Simulation summary

Within Stillinger-Weber (force field), the (010) surface of Cd3S2Se in Imm2 (slab thickness = 12.6 Å) is found to have a surface energy γ of 0.90 J m⁻².
C substituting for N (site 7 of 8) in Ge3Si3N8 in Pm (1 in 16) was studied in PBE+D3(BJ) (remark: doubtful: it includes the strain energy of another functional's geometry), where its substitutional energy equals 3.20 eV.
The (110) surface of CrSi2 in I4/mmm (4.3 Å film) was studied in GGA-PBE (remark: doubtful), where its E_vac − EF equals 4.33 eV. Experiment gives CrSi2 (P6222) a work function of 3.7 eV.
Within GGA-PBE, tetragonal TlInTe2 in I4/mcm is found to have a modulus of rigidity (Hill average) of 10.64 GPa, an isotropic Young's modulus in the Voigt–Reuss–Hill (VRH) scheme of 26.97 GPa, a second-order elastic constant C11 of 28.43 GPa, a second-order elastic constant C12 of 13.86 GPa, a second-order elastic constant C13 of 10.61 GPa and a second-order elastic constant C33 of 50.22 GPa.
Within PBE+D3(BJ), the (010) surface of AlGa2As3 in Cm (slab thickness = 18.1 Å) (remark: doubtful: it includes the strain energy of another functional's geometry) is found to have a surface energy γ of 0.96 J m⁻².
Within RPBE, a free-standing 2D crystal of Al2PN is found to have an E_vac − E_VBM of 4.61 eV.
Within GGA-PBE, a neutral gallium monovacancy (VGa) (3-fold site) in Ga8AuSb in C2 (30-atom simulation cell) is found to have an average outward breathing displacement of the defect's nearest neighbours of -0.079 angstrom and a maximum displacement of a host atom from its unrelaxed position of 1.118 angstrom.
The (010) surface of marcasite-type NiSb2 (slab thickness = 9.4 Å) was studied in GGA-PBEsol, where its surface energy γ equals 0.94 J m⁻².
Co in Fd-3m was studied in MEAM (force field), where its mean atomic volume equals 11.5 Å³ per atom. Measurements on Co (Fm-3m) find a volume of 11.13 Å³/atom (diffraction).
Within HSE, a thin film exposing the (001) face of SrSi2 (about 8 Å thick, with lead in place of the outermost silicon) is found to have a calculated band gap of 0.00 eV.
A thin film exposing the (110) face of FeCo (about 10 Å thick, with titanium in place of the outermost iron) was studied in GGA-PBE, where its magnetic moment per atom equals 1.33 μB/atom.
The (001) surface of rutile VO2 in P42/mnm (slab thickness = 4.2 Å) was studied in GGA-PBE, where its magnetic moment per atom equals 0.11 μB/atom.
SnHf3Ge2Si2O16 in P1 was studied in GGA-PBEsol, where its calculated band gap equals 3.65 eV.
Within GGA-PBE, the (010) surface of ZrTi2N3 in Immm (8.8 Å film) is found to have an E_vac − EF of 2.60 eV.
A free-standing 2D crystal of TaHf3Se8 in C2/m (1-layer-thick film) was studied in LDA (remark: doubtful: it includes the strain energy of another functional's geometry), where its formation enthalpy equals -1.13 eV atom⁻¹.
Within GGA-PBEsol, the (10-11) surface of LiAg3 in P63/mmc (10.1 Å film) is found to have a surface energy γ of 1.00 J m⁻².
A sheet of GeBiSbTe4 was studied in HSE (remark: doubtful: the step to a band edge, which was taken from another method's bands, may not hold here), where its calculated widest band gap in the vicinity of the Fermi level equals 0.589 eV and its calculated HOMO-LUMO energy gap ΔEHL equals 0.589 eV.
Within GGA-PBEsol, a neutral zirconium monovacancy (VZr) in Co2Zr in Fd-3m (24-atom simulation cell) is found to have an electronic density of states near the Fermi level (within about 0.4 eV) of 1.347 states/eV per atom.
The (0001) surface of α-quartz GeO2 in P3221 (slab thickness = 11.4 Å) was studied in r²SCAN, where its electron affinity (EA) equals 4.47 eV.
A neutral indium-on-arsenic antisite defect (InAs) (site 1 of 5) in ordered In0.375Ga0.625As in Amm2 (32-atom supercell, referenced to the pure elements) was studied in GGA-PBEsol (remark: doubtful: it includes the strain energy of another functional's geometry), where its E_form equals 2.18 eV.
Within GGA-PBEsol, the (100) surface of NbTiGe2Si2 in C2 (slab thickness = 6.4 Å) is found to have an E_vac − EF of 4.33 eV.
The (11-20) surface of ordered ZnS0.5Se0.5 in R3m (slab thickness = 7.8 Å) was studied in HSE06@PBE, where its E_vac − E_VBM equals 6.59 eV.
The (110) surface of BN in F-43m (slab thickness = 11.5 Å) was studied in r²SCAN (remark: doubtful: it includes the strain energy of another functional's geometry), where its surface energy γ equals 2.95 J m⁻².
The (010) surface of Ti2N2O in Cmc21 (12.0 Å film) was studied in LDA, where its electron affinity (EA) equals 2.88 eV.